According to r2SCAN, a neutral $\mathrm{V_{N}}$ center in Ba$_5$Si$_2$N$_6$ (space group P2$_1$2$_1$2$_1$) has a change in net magnetic moment per vacancy of 1 μB.
According to r2SCAN+rVV10, Zn5TeSe4 (space group I-4m2) has a magnetic moment of 0.00 μ_B/atom.
At the r2SCAN+rVV10 level, Ta$_3$AsTe$_3$ (space group P6$_3$/m) shows a heat of formation of -0.46 eV per atom.
At the r2SCAN+rVV10 level, Cu2CdSiTeS3 (space group Cm) shows a magnetic moment of 0.00 μ_B/atom.
At the HSE06+D3 level, MgZn$_2$As$_2$ (space group P$\bar{3}$m1) shows a theoretical smallest direct band-gap energy E$_g$,dir of 1.64 eV, a bandgap calculated with spin–orbit coupling (SOC) of 0.67 eV, a ρ of 5.57 g/cm3 and a decomposition energy ΔE$_d$ (compound minus competing phases) of -46 meV atom⁻¹.
According to HSE06+D3, ErBiCl$_6$ (space group C2) has a ρ of 4.16 g/cm3 and a decomposition energy ΔE$_d$ (compound minus competing phases) of 20 meV atom⁻¹.
According to r2SCANh, Bi4SnSi5O18 (space group Pm) has a magnetic moment of 0.00 μ_B/atom.
At the r2SCAN level, Pd$_5$B (12$\bar{1}$) (space group P2$_1$/c) shows a surface energy of 1.69 J/m^2.
At the r2SCAN+rVV10 level, a neutral $\mathrm{V_{Te}}$ center in Ac$_2$Ga$_2$Te (space group R$\bar{3}$m) shows a change in net magnetic moment per vacancy of 0.00 μB.
At the an optimally tuned hybrid with spin-orbit coupling level, powellite (CaMoO$_4$) shows a theoretical band-gap energy of 5.86 eV. In experiments on it, the band gap is 4.5 eV (tetragonal scheelite, single crystal, optical absorption).
At the r2SCAN+rVV10 level, Ni$_6$CuAl (space group P4/mmm) shows a bulk modulus of 209 GPa.
According to the study of adsorption in the RPA (on RPBE's orbitals and structures), the (10-10) surface of CaNi4B (space group P6/mmm) has a ΔE$_{RPA}$(top − best non-top site) for CO of 0.01 eV.
According to PBEsol, LaCo4B (space group P6/mmm) has an elastic shear modulus of 68 GPa and a modulus of elasticity in tension of 180 GPa.
At the r2SCAN level, Mg3ZrCu8 (space group P3m1) shows a ρ of 6.57 g/cm3, a decomposition energy ΔE$_d$ (compound minus competing phases) of 3 meV atom⁻¹, a cohesive energy per atom of 3.64 eV per atom and a total DOS at the Fermi energy of 0.56 per eV per atom.
At the r2SCAN level, a $\mathrm{Si_{i}}$ center in hexagonal Pd$_2$Ge shows a change in total cell magnetisation on addition of one silicon atom of 0.00 μB.
According to HSE06, Sr$_{16}$TiSn$_{15}$O$_{48}$ (space group I4/m) has a heat of formation of -2.33 eV per atom.
At the r2SCAN level, the Ho-Ni-In compound HoNi₄In₆ (space group No. 121) shows a bulk modulus of 99 GPa.
At the band alignment in G0W0 (on r2SCAN's bands) level, scheelite HfGeO$_4$ (001) shows an IP (G0W0) of 9.38 eV, a G0W0 electron affinity of 2.51 eV, a G₀W₀ band-edge margin for HER at pH 7 of 1.52 eV, an O₂/H₂O redox energy at pH 7 relative to the G0W0 quasiparticle VBM of 4.12 eV and a limiting driving force for water splitting at pH 7 on the most stable surface (G0W0) of 1.52 eV.
At the r2SCAN+rVV10 level, BaMg$_2$Ga$_2$N$_4$ (space group P4/m) shows a ρ of 5.31 g/cm3, a decomposition energy ΔE$_d$ (compound minus competing phases) of -27 meV atom⁻¹ and a cohesive energy per atom of 4.31 eV per atom.
According to r2SCAN, YZrPb (space group P4/nmm) has a ρ of 7.96 g/cm3, a decomposition energy ΔE$_d$ (compound minus competing phases) of -11 meV atom⁻¹, a cohesive energy per atom of 4.78 eV per atom and a total DOS at the Fermi energy of 0.60 per eV per atom.
At the r2SCAN level, TaNb$_8$ (space group I4/mmm) shows a cell volume per atom of 18.0 Å3/atom.
At the r2SCAN level, Sm$_3$AlO$_6$ (space group R$\bar{3}$) shows an elastic shear modulus of 58 GPa and a modulus of elasticity in tension of 155 GPa.
According to an optimally tuned hybrid (PBE-based), the cesium zinc phosphide CsZn₄P₃ (space group No. 123) has a tuned percentage of short-range HF exchange of 21.5 % and a second central moment of the Wannier function used in the tuning procedure of 4.00 Å².
At the r2SCAN+rVV10 level, PbBi4S7 (space group Cm) shows a ρ of 6.78 g/cm3, a decomposition energy ΔE$_d$ (compound minus competing phases) of 8 meV atom⁻¹ and a cohesive energy per atom of 3.39 eV per atom. In the lab, PbBi4S7 (orthorhombic) shows a density of 6.97 g/cm³.